Computed values

* Co1 Ir1 Ti2 (Fm3̄m, no. 225): r²SCAN largest atom-resolved magnetic moment 1.63 μB, magnetisation μ_0M 0.35 T, modulus of the electron spin polarization P(E_F) 66 %, min(E_non-FM) − E_FM 26 meV per magnetic atom
* Cs18Cu5O6Te6 (P1): r²SCAN (remark: the magnetic order is undecided) largest atom-resolved magnetic moment 0.50 μB, magnetisation μ_0M 0.01 T, min(E_non-FM) − E_FM 0.0 meV per magnetic atom
* Al8 Fe4 Sc1 (I4/mmm, no. 139): r²SCAN largest atom-resolved magnetic moment 1.92 μB, magnetisation μ_0M 0.42 T, modulus of the electron spin polarization P(E_F) 44 %, min(E_non-FM) − E_FM 10 meV per magnetic atom [expt.: ordered moment = 1.23 μB (single crystal, for Fe, 8 K, single-crystal neutron diffraction)]
* Cl6 Hg1 Re1 (R3, no. 146): r2SCAN+rVV10 largest atom-resolved magnetic moment 1.74 μB, magnetisation μ_0M 0.00 T, min(E_non-FM) − E_FM -41 meV per magnetic atom
* Mn2 Pt3 Sb3 Ta1 (Imm2, no. 44): r²SCAN largest atom-resolved magnetic moment 4.30 μB, magnetisation μ_0M 0.00 T, min(E_non-FM) − E_FM -29 meV per magnetic atom
* AgNiF3 (Pnma): GGA-PBE largest atom-resolved magnetic moment 1.58 μB, magnetisation μ_0M 0.00 T, min(E_non-FM) − E_FM -126 meV per magnetic atom
* Co2HfSi (Pnma): r2SCAN+rVV10 (remark: the magnetic order is undecided) largest atom-resolved magnetic moment 0.74 μB, magnetisation μ_0M 0.00 T, modulus of the electron spin polarization P(E_F) 0.0 %, min(E_non-FM) − E_FM -3 meV per magnetic atom
* Cs3 Fe4 O16 P4 (P1, no. 1): r²SCAN (remark: the magnetic order is undecided) largest atom-resolved magnetic moment 3.46 μB, magnetisation μ_0M 0.43 T, modulus of the electron spin polarization P(E_F) 100 %
* La1 Li1 O5 Re1 (C2/c, no. 15): r²SCAN largest atom-resolved magnetic moment 0.34 μB, magnetisation μ_0M 0.00 T, min(E_non-FM) − E_FM -36 meV per magnetic atom
* CsCrWN4 (R-3m): r²SCAN largest atom-resolved magnetic moment 0.82 μB, magnetisation μ_0M 0.08 T, modulus of the electron spin polarization P(E_F) 100 %, min(E_non-FM) − E_FM 13 meV per magnetic atom
* SrV8O20 (P2): r2SCAN+U largest atom-resolved magnetic moment 0.62 μB, magnetisation μ_0M 0.00 T, min(E_non-FM) − E_FM -10 meV per magnetic atom
* Al2 Cr3 S8 Sc1 (R3̄m, no. 166): r²SCAN largest atom-resolved magnetic moment 3.18 μB, magnetisation μ_0M 0.47 T, modulus of the electron spin polarization P(E_F) 78 %, min(E_non-FM) − E_FM 9 meV per magnetic atom
* hexagonal MnNiGa: r²SCAN largest atom-resolved magnetic moment 3.76 μB, magnetisation μ_0M 1.19 T, modulus of the electron spin polarization P(E_F) 3 %, min(E_non-FM) − E_FM 77 meV per magnetic atom
* Rb2NbF6 (P-3m1): r²SCAN largest atom-resolved magnetic moment 0.48 μB, magnetisation μ_0M 0.00 T
* Mn4 N1 Na4 P3 (P4mm, no. 99): r²SCAN largest atom-resolved magnetic moment 3.41 μB, magnetisation μ_0M 0.00 T, min(E_non-FM) − E_FM -588 meV per magnetic atom
* K4Ag5O10 (P2/m): r²SCAN (remark: the magnetic order is undecided) largest atom-resolved magnetic moment 0.10 μB, magnetisation μ_0M 0.04 T, modulus of the electron spin polarization P(E_F) 93 %, min(E_non-FM) − E_FM 2.9 meV per magnetic atom
* TiSCl (P-3m1): rev-vdW-DF2 (remark: the magnetic order is undecided) largest atom-resolved magnetic moment 0.59 μB, magnetisation μ_0M 0.17 T, modulus of the electron spin polarization P(E_F) 44 %, min(E_non-FM) − E_FM 0.0 meV per magnetic atom
* Ca3 Mn1 O5 Sr1 (Cm, no. 8): r2SCAN+U largest atom-resolved magnetic moment 4.32 μB, magnetisation μ_0M 0.00 T, min(E_non-FM) − E_FM -8 meV per magnetic atom
* Mn4 S8 Ta1 (Cm, no. 8): r²SCAN largest atom-resolved magnetic moment 4.06 μB, magnetisation μ_0M 0.04 T, min(E_non-FM) − E_FM -59 meV per magnetic atom
* Mn3 Si1 (Fm3̄m, no. 225): GGA-PBE largest atom-resolved magnetic moment 2.43 μB, magnetisation μ_0M 0.26 T, modulus of the electron spin polarization P(E_F) 93 %, min(E_non-FM) − E_FM 0.0 meV per magnetic atom [expt.: ordered moment = 0.19 μB (DO3, for Mn, A,C site)]
* brucite-type Mn(OH)₂: GGA-PBE largest atom-resolved magnetic moment 4.19 μB, magnetisation μ_0M 0.00 T, min(E_non-FM) − E_FM -27 meV per magnetic atom [expt.: ordered moment = 4.95 μB (for Mn, at a low temperature)]
* Mn1 Pd1 Y1 (Imma, no. 74): r²SCAN largest atom-resolved magnetic moment 3.82 μB, magnetisation μ_0M 0.00 T, modulus of the electron spin polarization P(E_F) 0.0 %, min(E_non-FM) − E_FM -10.2 meV per magnetic atom
* Ba2 Fe2 O5 (Pmna, no. 53): r2SCAN+rVV10 largest atom-resolved magnetic moment 3.51 μB, magnetisation μ_0M 0.00 T, min(E_non-FM) − E_FM -363 meV per magnetic atom [expt.: BaFeO2.5 (monoclinic vacancy-ordered perovskite, P21/c): ordered moment = 3.8 μB (for Fe, 300 K, neutron powder diffraction)]
* Co5 Mn2 O8 (Immm, no. 71): r2SCAN+U largest atom-resolved magnetic moment 4.19 μB, magnetisation μ_0M 0.38 T, min(E_non-FM) − E_FM -57 meV per magnetic atom